{"formula": "Sc4GeS2", "sg": "#11", "case": "point defect Al_Ge, 1 in 4", "xc": "DFT-HSE06", "substitution energy [eV]": 1.3}
{"formula": "(100)-oriented CaRhGa3 surface", "sg": "#107", "case": "10.5 Å film", "xc": "DFT-PBEsol", "near-Fermi-level density of states (DOS, window half-width ≈ 0.2 eV) [states/eV per atom]": 0.520}
{"formula": "RuNi6Cu", "sg": "P4/mmm", "case": "neutral Ru vacancy, 32-atom cell, from the pure elements", "xc": "MACE-MPA-0 (machine-learned potential)", "E_f [eV]": 1.1}
{"formula": "Ba3SSe2", "sg": "#164", "case": "neutral point defect S_Se, 24-atom cell, from the pure elements", "xc": "SevenNet-l3i5 (machine-learned potential)", "E_f [eV]": 0.0}
{"formula": "Nb5Fe4Si4", "sg": "#87", "case": "neutral point defect V_Si, 26-atom cell", "xc": "HISS", "near-Fermi-level density of states (DOS, window half-width ≈ 0.4 eV) [states/eV per atom]": 0.328, "spin polarization P close to the Fermi level [%]": -0.62, "total magnetic moment per cell [Bohr magnetons]": 21.79, "highest spin moment of any atom [Bohr magnetons]": 3.094}
{"formula": "Hf5ZrCo4", "sg": "P4/mmm", "case": "(110) surface, 6.7 Å film", "xc": "DFT-PBEsol", "E_vac − EF [eV]": 3.9}
{"formula": "Zr3PtNiAuZn3", "sg": "#143", "case": "point defect Sc_Zr, 1 in 9", "xc": "DFT-HSE06", "near-Fermi-level density of states (DOS, window half-width ≈ 0.4 eV) [states/eV per atom]": 0.491}
{"formula": "SrPd2GaSn", "sg": "P4/nmm", "case": "(100) surface, 9.2 Å film", "xc": "DFT-r2SCAN", "E_vac − EF [eV]": 3.7}
{"formula": "NbPtS2Se2", "sg": "Pm", "case": "sheet, 5 layers", "xc": "HSE06+D3(BJ)", "near-Fermi-level density of states (DOS, window half-width ≈ 0.2 eV) [states/eV per atom]": 0.389}
{"formula": "Ta5Ti3C8", "sg": "#21", "case": "point defect Nb_Ti (site 2 of 2), 1 in 6", "xc": "DFT-r2SCAN", "near-Fermi-level density of states (DOS, window half-width ≈ 0.4 eV) [states/eV per atom]": 0.294}
{"formula": "Ba3Ti2SnO9", "sg": "#164", "case": "neutral point defect V_Ti, 30-atom cell, from the pure elements", "xc": "DFT-r2SCAN", "E_f [eV]": 15.6}
{"formula": "CoSe", "sg": "R-3m", "case": "sheet, 2 layers", "xc": "r²SCAN+rVV10", "⟨dNN⟩ [angstrom]": 2.263, "thickness between the outermost atoms [angstrom]": 9.235, "average spacing between adjacent layers [angstrom]": 6.184}
{"formula": "PbGe2F6", "sg": "#12", "xc": "HISS+SOC", "calculated VBM–CBM gap [eV]": 4.4}
{"formula": "NiBi2F8", "case": "point defect Sn_Bi in a sheet, 1 in 6", "xc": "HISS", "remark": "not the ground state", "calculated gap between the highest occupied and lowest unoccupied levels [eV]": 2.506, "total magnetic moment per cell [Bohr magnetons]": 7, "highest spin moment of any atom [Bohr magnetons]": 1.812}
{"formula": "Cr23C6-type Co23B6", "xc": "PBEsol+DMFT", "largest screened d-shell local moment in the paramagnetic phase [Bohr magnetons]": 1.154, "highest instantaneous on-site magnetic moment of the d electrons [Bohr magnetons]": 1.753}
{"formula": "Cs2PoI6", "sg": "#225", "case": "point defect Hf_Po, 1 in 4", "xc": "DFT-PBEsol", "substitution energy [eV]": -3.5}
{"formula": "In2GaAs2Sb", "sg": "#1", "case": "neutral point defect V_As (site 1 of 4), 36-atom cell", "xc": "DFT-PBEsol", "calculated gap between the highest occupied and lowest unoccupied levels [eV]": 0.000}
{"formula": "SnPO3F", "sg": "P21/c", "xc": "r²SCAN+rVV10", "average volume per atom [Å3/atom]": 14, "experimental value": "volume = 14.88 Å³/atom (diffraction)"}
{"formula": "BaSrLa8Mg2", "sg": "#139", "xc": "SevenNet-l3i5 (machine-learned potential)", "average volume per atom [Å3/atom]": 37}
{"formula": "(110)-oriented VNi8 surface", "sg": "#139", "case": "10.4 Å film", "xc": "DFT-PBEsol", "near-Fermi-level density of states (DOS, window half-width ≈ 0.2 eV) [states/eV per atom]": 1.238, "spin polarization P close to the Fermi level [%]": -39.76, "highest spin moment of any atom [Bohr magnetons]": 0.369}
{"formula": "Sc2CrIr5B2", "sg": "#127", "case": "vanadium-on-Cr substitution, 1 in 4", "xc": "PBEsol+DMFT", "largest screened d-shell local moment in the paramagnetic phase [Bohr magnetons]": 3.295, "highest instantaneous on-site magnetic moment of the d electrons [Bohr magnetons]": 3.554}
{"formula": "IrRhGe4", "sg": "I41/amd", "xc": "rVV10", "near-Fermi-level density of states (DOS, window half-width ≈ 0.4 eV) [states/eV per atom]": 0.419}
{"formula": "L21 TiCu2In", "case": "neutral point defect V_Cu, 32-atom cell, from the pure elements", "xc": "MACE-MPA-0 (machine-learned potential)", "E_f [eV]": 0.6}
{"formula": "InGaPAs", "sg": "#25", "xc": "r²SCAN+rVV10", "remark": "doubtful: it includes the strain energy of another functional's geometry", "E_form [eV atom⁻¹]": -0.4}